Computed values

Within GGA-PBE, Sr2Fe2OS2F2 (I4/mmm) (-1% uniaxial strain along [100]) is found to have a total magnetic moment per atom of 0.86 μB/atom.
As measured, InSb (F-43m) has a microindentation hardness of 2.21 GPa (zinc blende, 20 g load, PMT-3 microhardness tester), a longitudinal speed of sound of 3.59 km/s (293 K), a transverse speed of sound of 1.91 km/s (293 K) and a Debye temperature of 202 K. Within LAK, zinc-blende InSb (F-43m) (remark: doubtful) is found to have a Vickers hardness (empirical model) of 3.175 GPa, a polycrystalline P-wave velocity of 3.569 km s⁻¹, a speed of sound (shear waves, polycrystal) of 2.009 km s⁻¹ and a Debye temperature from elastic wave velocities of 198.4 K.
trigonal InGaP$_2$ (P3m1, No. 156) was studied in RPBE, where its frequency of the lowest Γ-point optical mode (negative values denote imaginary frequencies) equals 63.65 cm⁻¹.
Within PBE+U, tetragonal MnZnZrO$_4$ (P4$_3$22, No. 95) is found to have a maximum atom-resolved spin moment of 4.580 μ_B.
Experiment gives SrPd2As2 (I4/mmm) a = 4.383, c = 10.179 Å. Within GGA-PBE, tetragonal SrPd$_2$As$_2$ (I4/mmm, No. 139) is found to have a theoretical density of 7.313 g cm⁻³, an average distance from each atom to its closest neighbor of 2.735 Å, a cell parameter a of 4.440 Å, a cell parameter along the c axis of 10.37 Å and an average distance from the Sr site to its 16 nearest neighbors of 3.406 Å.
Within r2SCAN meta-GGA, B20 FeSi (+2% biaxial strain parallel to (111)) is found to have a volume per atom of 11.0 Å³/atom.
Within GFN1-xTB (tight binding), tetragonal SnSi$_2$ (I-4m2, No. 119) is found to have a bulk modulus K of 74 GPa.
tetragonal Sr$_3$Hf$_2$TiO$_9$ (P4/mmm, No. 123) was studied in r2SCAN meta-GGA, where its volume per atom equals 13.3 Å³/atom.
CaTi2GeO6 (Fm-3m) (at 9 GPa) was studied in DFT-LDA, where its electron effective mass m* equals 0.53 m0.
Within PET-OMat-S (machine-learned potential), tetragonal TaRuCo$_2$ (P4/mmm, No. 123) is found to have a bulk modulus K of 236 GPa.
Experimentally, CrSi2 (P6422) has an electron mass of 7 m_e (C40, density-of-states, approximate). hexagonal CrSi$_2$ was studied in DFT-LDA, where its electron effective mass m* equals 0.78 m0.
tetragonal GaH$_2$F (P4/mmm, No. 123) was studied in WC, where its electronic density of states near the Fermi level (within about 0.2 eV) equals 0.059 states/eV per atom.
PbGeO2 (P4mm) was studied in GW (G₀W₀@PBEsol), where its calculated lowest direct bandgap equals 2.210 eV.
Measurements on unstrained CoF2 (rutile, P42/mnm) find an ordered moment of 2.57 μB (powder, for Co, neutron diffraction). Within GGA-PBEsol, CoF2 (P42/mnm) (-0.8% biaxial strain in the (001) plane) is found to have a maximum atom-resolved spin moment of 2.523 μ_B, an E(ε) − E(0) of 0.685 meV atom⁻¹ and a mean in-plane stress (negative in compression) of -1.225 GPa.
Within PET-OMat-S (machine-learned potential), Al3GaN4 (Pm-3m) (at 6 GPa) is found to have a frequency of the lowest Γ-point optical mode (negative values denote imaginary frequencies) of 214.3 cm⁻¹.
Within GGA-PBEsol, cubic Ti$_4$Co$_7$Ge$_6$ (Im-3m, No. 229) is found to have a cell parameter a of 7.554 Å, a theoretical density of 8.012 g cm⁻³ and an average distance from each atom to its closest neighbor of 2.433 Å.
Measurements on PbS (Fm-3m) find a longitudinal speed of sound of 3460 m/s (NaCl type), a transverse speed of sound of 1900 m/s, or 1.9 km/s (300 K, ultrasonic pulse-echo) and a Debye temperature of 229 K (rock salt, 300 K). galena (PbS) was studied in GGA-PBE, where its polycrystalline P-wave velocity equals 3.568 km s⁻¹, its speed of sound (shear waves, polycrystal) equals 2.032 km s⁻¹ and its Debye temperature from elastic wave velocities equals 224.2 K.
Experiment gives Nb3Ga (Pm-3n) a = 5.171 Å (Cr3Si type, annealed). A15 Nb$_3$Ga (Pm-3n, No. 223) was studied in GGA-PBEsol, where its theoretical density equals 8.630 g cm⁻³, its average distance from each atom to its closest neighbor equals 2.635 Å, its cell parameter a equals 5.118 Å and its average distance from the Nb site to its 14 nearest neighbors equals 2.974 Å.
Experiment gives Co (Fm-3m) a volume of 11.13 Å³/atom (291 K, diffraction). Within r2SCAN meta-GGA, cubic Co (Fm-3m, No. 225) is found to have a volume per atom of 10.9 Å³/atom.
cubic ZrS$_2$ (Fm-3m, No. 225) was studied in rev-vdW-DF2 (remark: doubtful), where its electronic density of states near the Fermi level (within about 0.2 eV) equals 0.147 states/eV per atom.
When unstrained MnSnO3 (R-3) is measured, a = 5.359, c = 14.505 Å (diffraction). Within GGA-PBE, ilmenite-type MnSnO3 (R-3) (+1.5% biaxial strain in the (0001) plane) is found to have a cell parameter a of 5.500 Å, a cell parameter along the c axis of 14.43 Å, a theoretical density of 5.840 g cm⁻³, an average distance from each atom to its closest neighbor of 2.100 Å, a minimum first-shell coordination distance d$_{min}$ of Sn of 2.091 Å and a distance from Sn to its farthest first-shell neighbor of 2.167 Å.
tetragonal WMoO$_6$ (P4mm, No. 99) was studied in r2SCAN meta-GGA, where its calculated VBM–CBM gap equals 0.48 eV.
tetragonal HgZnTe$_2$ (P-4m2, No. 115) was studied in GGA-PBE (remark: without LO-TO splitting), where its highest optical phonon frequency at Γ equals 160 cm⁻¹.
Ba2ZrS4 (I4/mmm) (+1% biaxial strain in the (001) plane, other dimensions held) was studied in DFT-LDA (remark: without LO-TO splitting), where its highest optical phonon frequency at Γ equals 367 cm⁻¹.
Within PBE+D4, cubic Cd$_4$Al$_6$O$_{12}$S (I-43m, No. 217) (uniaxial [111] strain of -3%, laterally clamped) is found to have a calculated lowest direct bandgap of 2.904 eV.
Experimentally, unstrained Ba2CoWO6 (Fm-3m) has a band gap of 2.46 eV (powder, diffuse reflectance). Within GGA-PBEsol, double perovskite Ba₂CoWO₆ (+1.5% biaxial strain in the (001) plane) is found to have a calculated VBM–CBM gap of 0.00 eV.
orthorhombic RuFe (Cmmm, No. 65) was studied in vdW-DF2, where its electronic density of states near the Fermi level (within about 0.2 eV) equals 1.267 states/eV per atom, its mean magnitude of the group velocity on the Fermi surface equals 3.743 10⁵ m/s, its degree of spin polarisation around E$_F$ equals 7.10 % and its maximum atom-resolved spin moment equals 2.699 μ_B.
Within r2SCAN meta-GGA, trigonal NbMoN$_2$ (P-3m1, No. 164) is found to have an electronic density of states near the Fermi level (within about 0.2 eV) of 0.394 states/eV per atom and a mean magnitude of the group velocity on the Fermi surface of 6.124 10⁵ m/s.
Within GFN1-xTB (tight binding), trigonal Ge$_{11}$Sn (P3m1, No. 156) is found to have a single-crystal elastic constant C44 of 27.51 GPa, a polycrystalline Poisson's ratio ν (Hill average) of 0.317, a Vickers hardness (empirical model) of 4.261 GPa, a polycrystalline P-wave velocity of 4.546 km s⁻¹, a speed of sound (shear waves, polycrystal) of 2.355 km s⁻¹ and a Debye temperature from elastic wave velocities of 268.6 K.
orthorhombic Nb$_2$V$_2$CN$_3$ (Cmmm, No. 65) was studied in GGA-PBEsol, where its volume per atom equals 9.7 Å³/atom.
A nanosheet of WPCl (biaxial in-plane strain ε = +1%) was studied in GGA-PBEsol, where its E(ε) − E(0) equals 2.135 meV atom⁻¹ and its mean normal membrane stress (tension positive) equals 1.349 N/m.
Within TPSS, C14 TiZn2 (P63/mmc) (remark: doubtful) is found to have an electronic density of states near the Fermi level (within about 0.4 eV) of 1.089 states/eV per atom.